PET-MAD-S 1.6 (machine-learned potential) run on Mg2Sc2Zn [I4/mmm, No. 139] (remark: doubtful: it relaxed to a cell whose proportions differ from the given one's by over 8%) finished: max. Γ phonon freq. (computed cell) = 265.0 cm-1
mBEEF run on Ag5BrI4 [I4/mmm] finished: directionally averaged hole effective mass (harmonic mean) = 0.557 mₑ
r2SCAN+D3(BJ) run on Ti4SnGeAs2Te4 [I-42m, No. 121], at 4.5 GPa finished: lattice parameter a = 5.384 Å, cell length c = 15.92 Å, mass per unit volume = 7.504 g/cm^3, mean nearest-neighbour distance = 2.748 Å, shortest Ti nearest-neighbour distance = 2.698 Å, longest Ti–neighbour distance in the first coordination sphere = 2.985 Å
LAK run on CaVO2 [R-3m, No. 166] (remark: not the ground state) finished: net spin moment = 0.75 μB per atom
r2SCAN+D3(BJ) run on HfTeSe [C2/m, No. 12], at 2 GPa finished: lattice parameter a = 14.09 Å, unit cell dimension b = 3.823 Å, cell length c = 6.602 Å, mass per unit volume = 8.010 g/cm^3, mean nearest-neighbour distance = 2.720 Å, shortest Te nearest-neighbour distance = 2.866 Å
WC run on SnCu [P6/mmm, No. 191] (remark: doubtful: it includes the strain energy of another functional's geometry) finished: structural energy difference relative to the P63/mmc form = 105.9 meV per atom
DD-r2SCANH run on CsMgI3 [P63/mmc] finished: computed energy gap = 5.31 eV; vs experiment: band gap 4.8 eV (CsNiCl3 type, approximate value)
AM05 run on MnNi5 [Cmmm, No. 65] finished: net spin moment = 1.03 μB per atom
GGA-PBEsol run on Nb3In [P4/mmm, No. 123] finished: phonon-limited basal-plane resistivity at room temperature = 22.33 μΩ·cm, phonon-induced electrical resistivity in the c direction at room temperature = 35.58 μΩ·cm, electron-phonon coupling strength λ = 0.358, electron mean free path (EMFP) at room temperature = 6.167 nm
HSE06 run on La2O2S [Pnnm] finished: computed energy gap = 3.91 eV
r²SCAN run on Li2Ba2ZrS5 [C2/m, No. 12], -0.5% biaxial strain in the (001) plane finished: lowest optical-branch frequency at the BZ center (negative for an imaginary mode) = 43.48 cm-1, relative permittivity εr (electronic contribution, averaged over directions) = 5.366, zero-frequency electronic refractive index (directional average) = 2.317
r²SCAN run on Y2Zr2GeSi [P4mm] (remark: doubtful) finished: Drude plasma frequency for light polarized in the basal plane = 3.204 eV
LDA run on rhombohedral antimony telluride [R-3m, No. 166], +2.4% shear strain between [11-20] and [0001] (remark: without LO-TO splitting) finished: ω_max(Γ) = 168 cm-1; vs experiment: unstrained Sb2Te3 (rhombohedral, R-3m): highest zone-centre phonon 165 cm⁻¹ (Raman spectroscopy)
TPSS run on half-Heusler YPdSb [F-43m] finished: mean atomic volume = 23.6 Å3/atom
GGA-PBEsol run on Au2AgCuIn2 [C2, No. 5] finished: formation enthalpy = -0.09 eV per atom
r²SCAN run on MgZn4Te2Se3 [P1] (remark: doubtful: it includes the strain energy of another functional's geometry) finished: formation enthalpy = -0.83 eV per atom